Calculated properties

Task: estimate the r²SCAN result for Al5As4Sb (Imm2) (+2.4% biaxial strain in the (001) plane).
Answer: computed band gap 1.28 eV

Task: estimate the HSEsol result for Rb2SnBr2I2 (I4/mmm) (constrained to the Rb2GeBr2I2 lattice).
Answer: computed band gap 0.91 eV

Q: What does HSE06 give for wolframite InTaO4 (P2/c) (+0.5% biaxial strain in the (001) plane)?
A: The computed band gap is 5.26 eV.

Task: estimate the PBEsol result for Ga3Al5PAs7 (R3m) (under an applied pressure of 4.5 GPa).
Answer: computed band gap 1.05 eV

Task: estimate the PBEsol+DMFT result for Ir5Co7 (P3m1) (remark: not the ground state).
Answer: computed band gap 0.00 eV

Task: estimate the HSE06 result for NbMnIrAl (F-43m) (remark: doubtful).
Answer: computed band gap 0.75 eV

In experiments on unstrained Sr3SiO (Pnma), the band gap is 0.84 eV (powder, diffuse reflectance).
Q: What does HSE06 give for Sr3SiO (Imma) ((100) plane strained biaxially by +0.5%)?
A: The computed band gap is 0.62 eV.

Q: What does evGW0@r²SCAN give for SrSnTi2O6 (R3)?
A: The computed band gap is 4.24 eV.